Computed values

compound & symmetry & case & method & remark & result & measured \\
\hline
tetragonal HfTiAu & P4/nmm, tetragonal & - & DFT-LDA & - & density of states N(E) averaged over approximately E$_{F}$ ± 0.2 eV 0.453 states/eV per atom & - \\
monoclinic Ca$_{4}$PCl$_{5}$ & C2/m, monoclinic & - & HSE06 hybrid DFT & - & average volume per atom 28.0 Å³ per atom & - \\
trigonal Li$_{3}$AlGa$_{2}$O$_{6}$ & P$\bar{3}$1m, trigonal & - & HSE06 hybrid DFT & - & m$_{e}$* 0.46 mₑ & - \\
Cu2Br3Cl & Pm & on the lattice of Ag2Br3Cl & rVV10 & - & mean NN distance 2.481 Å; ⟨d$_{NN}$⟩ (Cu site, 4-fold coordination) 2.491 Å & - \\
tetragonal BaSrF$_{2}$Br$_{2}$ & P4mm, tetragonal & - & DFT (PBEsol) & - & lowest optical phonon frequency at Γ (imaginary shown as negative) 81.67 cm-1 & - \\
hexagonal VO$_{3}$ & P6$_{3}$22, hexagonal & - & DFT-LDA & - & computed bandgap energy 0.00 eV & - \\
cubic Ru$_{4}$NiRh$_{3}$P$_{4}$ & P$\bar{4}$3m, cubic & - & HSE06 hybrid DFT & - & longitudinal sound speed in the polycrystalline material 6.160 km/s; shear sound speed (polycrystalline) 2.648 km/s; Debye temperature Θ$_{D}$ from the average sound velocity 374.6 K & - \\
BeHg3Te4 & P-4m2 & - & HSE06 hybrid DFT & - & computed bandgap energy 0.61 eV & - \\
tetragonal BaSr$_{2}$Zn & I4/mmm, tetragonal & - & BEEF-vdW & - & average volume per atom 44.8 Å³ per atom & - \\
rhombohedral ordered Sn$_{0.6}$Si$_{0.4}$ & R3m, rhombohedral & - & HSE06 hybrid DFT & doubtful: the gap is so narrow that the bands may be inverted & m$_{e}$* 0.15 mₑ & - \\
orthorhombic antimony selenide & - & uniaxial strain ε = +1% along [001] & r²SCAN+D3(BJ) & - & strain energy 0.272 meV/atom; uniaxial stress σ (positive in tension) 0.315 GPa & - \\
hexagonal Hf$_{4}$O$_{2}$AsTe & P$\bar{6}$m2, hexagonal & - & HSEsol & - & average volume per atom 15.9 Å³ per atom & - \\
orthorhombic SrHg$_{2}$ & Cmmm, orthorhombic & - & r2SCAN meta-GGA & doubtful: the cell's symmetry or starting geometry may have kept it from a lower structure & average volume per atom 28.7 Å³ per atom & SrHg2 (P6/mmm): volume = 27.13 Å³/atom (diffraction) \\
tetragonal NbPd$_{3}$Zn$_{2}$ & P4/mmm, tetragonal & - & DFT (PBEsol) & - & density of states N(E) averaged over approximately E$_{F}$ ± 0.2 eV 0.394 states/eV per atom; Hill shear modulus 72.88 GPa; Young's modulus E in the Hill approximation 193.0 GPa; C11 296.5 GPa; C12 100.1 GPa; C13 157.9 GPa & - \\
rhombohedral Zn$_{3}$Al & R$\bar{3}$m, rhombohedral & - & r2SCAN meta-GGA & - & density 6.250 g/cm3; mean NN distance 2.693 Å; a-axis length 2.813 Å; ⟨d$_{NN}$⟩ (Zn site, 12-fold coordination) 2.755 Å & - \\
orthorhombic Mo$_{2}$Pd$_{5}$Ir & Amm2, orthorhombic & +2.25% [100]/[001] shear strain & LDA (VWN) & - & density of states N(E) averaged over approximately E$_{F}$ ± 0.2 eV 0.800 states/eV per atom & - \\
orthorhombic CdHgZn$_{3}$Se$_{5}$ & Imm2, orthorhombic & - & Stillinger-Weber (force field) & without LO-TO splitting & ω$_{max}$(Γ) 322 cm-1 & - \\
Au4SnSiBi4 & Pm & - & r2SCAN meta-GGA & - & average volume per atom 26.3 Å³ per atom & - \\
tetragonal FeCuC$_{5}$N$_{6}$O & I4mm, tetragonal & -2.4% (001) biaxial strain & PBEsol+U & - & total magnetic moment per atom 0.07 μB/atom & - \\
orthorhombic Ti$_{2}$In & Cmcm, orthorhombic & - & DFT (PBEsol) & - & lowest optical phonon frequency at Γ (imaginary shown as negative) 28.99 cm-1 & - \\
Ag2TlBSe4 & I-4 & - & DFT (PBEsol) & - & average volume per atom 23.3 Å³ per atom & - \\
CdPtH6 & R-3 & - & WC & without LO-TO splitting & ω$_{max}$(Γ) 2093 cm-1 & - \\
orthorhombic ZnHOF & Pmn2$_{1}$, orthorhombic & - & DFT (PBEsol) & - & ε(0) 10.0 & - \\
LaTeCl & P63mc & - & PET-OMAD-S+D3(BJ) (machine-learned potential) & - & Hill shear modulus 28.58 GPa; Young's modulus E in the Hill approximation 72.22 GPa; C11 78.83 GPa; C12 18.55 GPa; C13 46.43 GPa; C33 97.66 GPa & - \\
trigonal RbInSbH & P3m1, trigonal & fixed RbGaSbH cell & DFT (PBEsol) & doubtful & ε(0) 10.7 & - \\
orthorhombic FeAl (iron monoaluminide) & Imma, orthorhombic & +1% (001) biaxial strain & r2SCAN meta-GGA & - & density of states N(E) averaged over approximately E$_{F}$ ± 0.2 eV 0.541 states/eV per atom; mean Fermi velocity ⟨v$_{F}$⟩ 4.045 10⁵ m/s; spin polarization ratio near the Fermi energy -52.24 %; highest spin moment of any atom 2.451 μ_B; strain energy 2.247 meV/atom; mean in-plane normal stress in the tension-positive convention 2.793 GPa & unstrained FeAl (Pm-3m): ordered moment = 0 μB (for Fe) \\
cubic Cr$_{3}$Rh & Pm$\bar{3}$m, cubic & - & rSCAN & doubtful: a missing or small moment may come from starting with too little spin, or none & E$_{f}$ 0.39 eV/atom & - \\
MgZn2Se3 & I-4m2 & - & RS-DDH & doubtful: the result may have an error that comes from the set-up or the analysis & computed smallest valence-to-conduction band gap at the same k-point 2.789 eV & - \\
orthorhombic Zr$_{3}$SiSe & Cmcm, orthorhombic & +2.4% (001) biaxial strain & vdW-DF3-opt1 & - & average volume per atom 20.9 Å³ per atom & - \\
trigonal AlSnTe$_{3}$ & P$\bar{3}$1m, trigonal & - & DFT-LDA & - & lowest optical phonon frequency at Γ (imaginary shown as negative) 30.50 cm-1 & - \\
trigonal ZnO (zinc oxide) & P3m1, trigonal & - & rigid-ion Morse (force field) & - & lowest optical phonon frequency at Γ (imaginary shown as negative) 52.31 cm-1 & - \\
cubic Y$_{3}$Al & Pm$\bar{3}$m, cubic & - & mBEEF & - & average volume per atom 27.7 Å³ per atom & - \\